Calculated properties

crystal; symmetry; case; measured; theory; result
cubic perovskite CsHgF3; Pm-3m; +1% biaxial strain in the (001) plane; -; DFT (PBE); "density ρ 6.282 g cm⁻³; mean distance to the closest neighbouring atom 2.532 Å; shortest bond length from Cs to its first coordination sphere 3.307 Å; largest Cs–ligand distance in the first coordination shell 3.337 Å; relative change in the (001) interplanar spacing -0.820 %"
beta-HGaO₂; -; -; HGaO2 (orthorhombic, Pnma): density = 5.23 g/cm³ (298 K); DFT (PBEsol); "density ρ 5.444 g cm⁻³; mean distance to the closest neighbouring atom 1.380 Å; cell parameter a 2.970 Å; cell parameter along the b axis 4.304 Å; c lattice constant 4.903 Å; average nearest-neighbor distance at the 6-coordinate Ga site 2.004 Å"
LaB₆; Pm3̄m; -; volume = 10.26 Å³/atom (diffraction); PBEsol+SOC; average volume per atom 10 A^3/atom
Cs2Zn3N2Se; P6/mmm; -; -; DFT (PBE); average volume per atom 31 A^3/atom
ordered Mg₀.₅Zn₀.₅O; P3m1; (112̄0) in-plane biaxial strain of +2%; -; DFT (PBEsol); "lowest ω_opt(Γ) (< 0 if imaginary) 127.5 cm-1; mean clamped-ion dielectric constant 3.840"
NiPt₂IrSi₄; Pm; (001) in-plane biaxial strain of -1.5%; -; DFT (PBEsol); calculated energy gap 0.0 eV
NiCoFe; Imm2; +1.5% uniaxial strain parallel to [010]; -; DFT (PBE); "density of states within about 0.2 eV of the Fermi energy 0.998 states/eV per atom; average electron speed at the Fermi level 2.704 10⁵ m/s; spin polarisation of the electronic states near the Fermi level -66.86 %; maximum local spin moment 2.314 μB"
TiPbN₂; R3̄m; -; -; DFT (PBE); "density of states within about 0.2 eV of the Fermi energy 0.157 states/eV per atom; average electron speed at the Fermi level 2.950 10⁵ m/s"